With rev-vdW-DF2, we obtain for HfPtS₂Se₂ (space group Pm) an average interlayer distance d of 5.923 Å. Calculations on a nickel disilicide(110) slab (space group Fm3̄m) (9.6 Å film) with SevenNet-0 (machine-learned potential) yield a surface energy per unit area of 0.83 J/m^2. With r²SCAN+D4, we obtain for a two-dimensional structure of gallium monosulfide (space group R3̄m) (3 layers) a CBM depth below vacuum of 3.72 eV. Calculations on a MnCo₂Pd(110) slab (space group P4mm) (7.8 Å film) with r2SCAN yield a vacuum work function of 4.47 eV. With PBE, we obtain for a 4H-carborundum(101̄0) slab (space group P6₃mc) (10.7 Å film, hydrogen-capped) a computed min. direct gap of 2.561 eV. Experiment gives bulk SiC (3C, F-43m) a smallest direct gap of 6.0 eV (298 K). Calculations on Ga₂AlAs₃ (space group P3m1) with HSE06@PBE yield a computed band gap Eg of 1.18 eV. Calculations on a neutral Se vacancy in a sheet of germanium(IV) selenide (36-atom cell) with PBE yield a vacuum work function of 5.08 eV. Calculations on a pyrite platinum diphosphide(001) slab (11.4 Å film) with RPBE (remark: doubtful: it includes the strain energy of another functional's geometry) yield a surface energy per unit area of 1.26 J/m^2. With PW91, we obtain for a rock-salt hafnium(III) nitride(001) slab (9.1 Å film) (remark: doubtful: it includes the strain energy of another functional's geometry) a surface energy per unit area of 1.53 J/m^2. With r2SCAN, we obtain for a neutral Ge vacancy in GeSi3 (space group P3m1) (under -1.5% of biaxial strain in the (0001) plane, 36-atom cell, Si-rich) (remark: doubtful: it includes the strain energy of another functional's geometry) a defect formation energy of 3.97 eV. Calculations on a neutral H interstitial in NbWS3Se (space group P3m1) (24-atom cell, from the pure elements) with MACE-MPA-0 (machine-learned potential) (remark: doubtful: it includes the strain energy of another functional's geometry) yield a defect formation energy of -0.07 eV. With PBE, we obtain for the (10-10) surface of Fe2P-type Pt2Ge (space group P-62m) (5.9 Å film) a mean nearest-neighbour (NN) spacing of 2.478 Å, a slab thickness between the outermost nuclei of 4.118 Å and a closest atom–atom distance of 2.463 Å. With PBEsol, we obtain for Ag₂Ga₂Se₃S (space group C2) a volume per atom of 23.3 Å³ per atom. With r2SCAN, we obtain for a neutral C vacancy in ordered Ta₀.₅Nb₀.₅C (space group R3̄m) (28-atom cell) a mean radial shift ⟨Δr⟩ of the defect's first neighbours (negative if inward) of 0.104 Å and a largest host-atom relaxation distance of 0.109 Å. Calculations on an oP10-chromium tetraboride(010) slab (10.9 Å film) with PBEsol yield a computed band gap Eg of 0.00 eV. Calculations on a CoCu(001) slab (space group P2/m) (6.1 Å film) with SevenNet-0 (machine-learned potential) yield a surface energy per unit area of 1.61 J/m^2. Calculations on IrPtSi₂ (space group Pmn2₁) with r2SCAN yield a ΔEf of -0.78 eV/atom. Calculations on a two-dimensional structure of SiSSe (space group P3m1) (3 layers) with LDA (remark: doubtful) yield a CBM depth below vacuum of 5.61 eV. Calculations on a La₃YO₆(112̄0) slab (space group P3m1) (5.8 Å film) with r²SCAN+rVV10 yield a CBM depth below vacuum of 1.05 eV. With PBEsol, we obtain for Mg4SnGeSi2O12 (space group P1) a direction-averaged hole mass mh (harmonic mean) of 4.180 m0. Calculations on a two-dimensional structure of Bi₃Se₄ (space group R3̄m) (2 layers) with PBE+D3(BJ) yield a DOS near EF (about ±0.2 eV) of 0.365 states/eV per atom. With PET-MAD-S 1.6+D3(BJ) (machine-learned potential), we obtain for Sn₂GeN₄ (space group P2₁/m) a bulk modulus B of 140 GPa. With PET-OMat-S (machine-learned potential), we obtain for AgCuAl (space group Imm2) a ΔEf of -0.11 eV/atom. Calculations on potassium tetrafluorogallate (space group I4̄m2) with PBEsol yield an a of 7.442 Å, a lattice constant c of 3.451 Å and a crystal density of 3.212 g cm⁻³. With r2SCAN, we obtain for a WIrO₄(010) slab (space group Cmmm) (6.7 Å film) a vacuum work function of 5.44 eV. Calculations on rock-salt lead monotelluride with PBE yield a volume per atom of 35.4 Å³ per atom. In experiments on it, the volume is 33.90 Å³/atom (diffraction). With PBE, we obtain for ordered Sn₀.₂₅Si₀.₇₅ (space group Pmma) an a of 3.994 Å, a unit-cell edge length b of 4.084 Å and a lattice constant c of 11.64 Å. Calculations on BaLaCuBO₅ (space group P4bm) with r²SCAN+D3(BJ) yield a DOS near EF (about ±0.4 eV) of 0.092 states/eV per atom. Calculations on a neutral Li-on-vanadium antisite defect in Li₂VAlO₄ (space group Pmmn) (32-atom cell, from the pure elements) with r²SCAN+rVV10 yield a defect formation energy of -0.23 eV. Calculations on a Si₂CGe(010) slab (space group Cm) (3.4 Å film) with PBE yield an ionization potential (IP) of 4.85 eV. With optB88-vdW, we obtain for AuNiSb₂ (space group P3̄m1) a DOS near EF (about ±0.2 eV) of 0.441 states/eV per atom and a ⟨vF⟩ of 6.534 10⁵ m/s. Calculations on manganese monoselenide (space group R3̄m) with PBEsol yield a maximum site-projected spin moment of 4.277 Bohr magnetons.